LDA run on Al₂GaAs₃ (space group I4̄m2, No. 119), (110) biaxial strain, ε = +2% finished: volume = 22.8 Å³ per atom
PBE run on InCrO₃ (space group Pna2₁, No. 33), (100) biaxial strain, ε = +0.8% finished: volume = 11.0 Å³ per atom
PBEsol run on Ta₂RuCu (space group P4mm, No. 99) finished: volume = 15.1 Å³ per atom
PET-OMat-S (machine-learned potential) run on Au₅Sb (space group R32, No. 155), (0001) biaxial strain, ε = +1.6% finished: volume = 19.3 Å³ per atom
GFN1-xTB (tight binding) run on Sn2Si3 (space group Cm), -2% biaxial strain in the (001) plane finished: volume = 25.2 Å³ per atom
PBE run on germanium dioxide (space group I4̄m2, No. 119), (100) biaxial strain, ε = +2% finished: volume = 18.2 Å³ per atom [observed: unstrained GeO2 (P42/mnm): volume 9.23 Å³/atom (diffraction)]
LDA run on Hg₄ICl₇ (space group Pm, No. 6) (remark: doubtful) finished: volume = 25.8 Å³ per atom
SevenNet-l3i5 (machine-learned potential) run on cubic europium titanate, (001) biaxial strain, ε = +1.5% finished: volume = 12.4 Å³ per atom [observed: unstrained EuTiO3 (Pm-3m): volume 11.91 Å³/atom (diffraction)]
PBE run on Cd₆SnSe₇ (space group I4/mmm, No. 139) finished: volume = 24.2 Å³ per atom
MACE-MPA-0 (machine-learned potential) run on Pb₂ZnSSe₂ (space group Cm, No. 8) finished: volume = 29.1 Å³ per atom
PBE run on RuIrNi (space group P3m1, No. 156) finished: volume = 13.3 Å³ per atom
SevenNet-0 (machine-learned potential) run on HfTaMoSi₆ (space group P2, No. 3), (100) biaxial strain, ε = +2.4% finished: volume = 15.1 Å³ per atom
EAM (force field) run on CoAg₂Cu (space group Pmm2, No. 25), (001) biaxial strain, ε = +3% finished: volume = 15.0 Å³ per atom
SevenNet-l3i5 (machine-learned potential) run on Ba3Mn2O8 (space group R-3m), +0.5% uniaxial strain along [0001] finished: volume = 16.3 Å³ per atom [observed: unstrained Ba3Mn2O8 (R-3m): volume 15.53 Å³/atom (295 K, diffraction)]
PBEsol run on AuTlSe2 (space group I-4m2), -1% biaxial strain in the (001) plane finished: volume = 24.3 Å³ per atom
GFN1-xTB (tight binding) run on Pb₅CdTe₆ (space group C2/m, No. 12) finished: volume = 30.1 Å³ per atom
PET-MAD-S 1.6 (machine-learned potential) run on K2Ge2PSb (space group P3m1) finished: volume = 28.6 Å³ per atom
PBEsol run on InN (space group F-43m), at 4.5 GPa finished: volume = 15.0 Å³ per atom [observed: InN (P63mc) at ambient pressure: volume 15.39 Å³/atom (diffraction)]
LDA run on ScPbPBr2 (space group P-6m2) finished: volume = 33.6 Å³ per atom
PBEsol run on YGa₂AlN₄ (space group P4̄2m, No. 111) finished: volume = 12.6 Å³ per atom
PET-OMAD-S+D3(BJ) (machine-learned potential) run on MoSSe (space group P6̄m2, No. 187), under 1 GPa finished: volume = 17.2 Å³ per atom
PBEsol run on HfSi₃C₂Ge₂ (space group P3m1, No. 156) finished: volume = 14.7 Å³ per atom
PBE run on Ni₈SiGe₃ (space group P6̄m2, No. 187), under 4 GPa finished: volume = 11.5 Å³ per atom
PBE+SOC run on strontium titanate (space group R3m, No. 160) finished: volume = 12.3 Å³ per atom [observed: SrTiO3 (Pm-3m): volume 11.85 Å³/atom (diffraction)]